DFT results

F1 N1 Pb1 Sn1 (space group #25), freestanding sheet, 3 layers; LDA (remark: doubtful); E_vac − EF: 5.20 eV
Th2Ag, (101) film, about 9 Å thick, with Hg for the outermost Ag; r²SCAN; E_vac − EF: 3.44 eV
Se4 Sn1 Zr1, freestanding sheet; PBEsol (remark: doubtful); E_vac − EF: 5.82 eV
MoPBr, neutral P-on-Br antisite in a sheet, 36-atom cell; PBE (remark: doubtful); E_vac − EF: 3.70 eV
(100) Hf2 Pd1 surface (space group #139), 4.9 Å film; BLYP; E_vac − EF: 2.94 eV
ordered W0.5Mo0.5O3 (space group #38), freestanding sheet, 2 layers; PBE (remark: doubtful); E_vac − EF: 8.74 eV
(100) As2 Ca1 Pd2 surface (space group #139), 4.3 Å film; LDA; E_vac − EF: 4.42 eV
(100) Be3 Ni1 surface (space group #139), 6.3 Å film; r²SCAN; E_vac − EF: 4.70 eV
ordered PtGe0.5Si0.5, slab model of the (100) surface, about 8 Å thick ({110} on the underlying tetragonal axes); r²SCAN; E_vac − EF: 4.99 eV
Ti2CN (space group R-3m), (11-20) surface, 9.0 Å film; PBEsol; E_vac − EF: 3.72 eV
tetragonal BaFe2As2 (space group I4/mmm), (101) surface, 11.4 Å film; PBE (remark: doubtful); E_vac − EF: 4.09 eV; vs lab value: BaFe2As2 (122-type iron arsenide, I4/mmm): work function = 1.8 eV ((001) face, photoemission spectroscopy)
As1 Nb1 P1, slab model of the (100) surface, about 8 Å thick (on the ordered crystal's own axes); r²SCAN; E_vac − EF: 3.72 eV
(0001) Fe4 Mn3 surface (space group #166), 11.2 Å film; optB86b-vdW (remark: doubtful); E_vac − EF: 4.26 eV
(010) C54 titanium disilicide surface, 6.1 Å film; PBEsol; E_vac − EF: 4.74 eV; vs lab value: TiSi2 (Fddd): work function = 4.53 eV (photoemission in ultrahigh vacuum)
Ge1 Ni1 Pt1 Si1, slab model of the (010) surface, about 12 Å thick, with Pd for the outermost Pt; r²SCAN; E_vac − EF: 4.32 eV
gallium bismuthide, slab model of the (110) surface, about 11 Å thick, with As for the outermost Bi; r²SCAN; E_vac − EF: 4.55 eV
(0001) Fe3 Mo1 surface (space group #194), 4.0 Å film; PBEsol; E_vac − EF: 4.99 eV
SnCu, (10-10) film, about 7 Å thick, with Al for the outermost Sn; r²SCAN; E_vac − EF: 4.27 eV
TiTaGe2Si2 (space group C2), (100) surface, 8.5 Å film; PBEsol; E_vac − EF: 4.33 eV
(010) C3 Nb1 Ta2 surface (space group #71), 4.5 Å film; PBE; E_vac − EF: 3.32 eV
(001) FeB-type YNi surface, 5.5 Å film; PBEsol; E_vac − EF: 3.03 eV
ordered FeS0.5Se0.5 (space group #99), freestanding sheet, 3 layers; LDA (remark: doubtful); E_vac − EF: 4.57 eV
Bi1 In2 Te3, slab model of the (10-10) surface, about 8 Å thick ({211} on the underlying cubic axes), with Y for the outermost In; MS2; E_vac − EF: 4.95 eV
(001) silver surface, 10.3 Å film; PBE; E_vac − EF: 4.19 eV; vs lab value: work function = 4.64 eV (fcc, single crystal, (001) face)
(110) rock-salt scandium monosulfide surface (space group #225), 7.3 Å film; PBEsol; E_vac − EF: 3.21 eV
(101) diplatinum silicide surface (space group #139), 9.8 Å film; PBEsol; E_vac − EF: 5.08 eV; vs lab value: Pt2Si (I4/mmm): work function = 5.6 eV (approximate mid-value of reported values)
Fe3Si (space group Fm-3m), (110) surface, 7.9 Å film; r²SCAN; E_vac − EF: 4.72 eV
LuNi2B2C (space group I4/mmm), (100) surface, 6.9 Å film; PBEsol; E_vac − EF: 4.39 eV
rock-salt HfN (space group Fm-3m), (001) surface, 18.2 Å film; r2SCAN+D3(BJ)-ATM; E_vac − EF: 2.13 eV; vs lab value: HfN (Fm-3m): work function = 3.7 eV
Mo3ReS8 (space group Pm), sheet, 1 layer; PBE; E_vac − EF: 4.31 eV
(11-20) Mo1 N2 Ta1 surface (space group #156), 4.6 Å film; PBEsol; E_vac − EF: 3.59 eV
(100) hafnium silicon selenide surface (space group #129), 9.0 Å film; HSEsol (remark: doubtful); E_vac − EF: 4.70 eV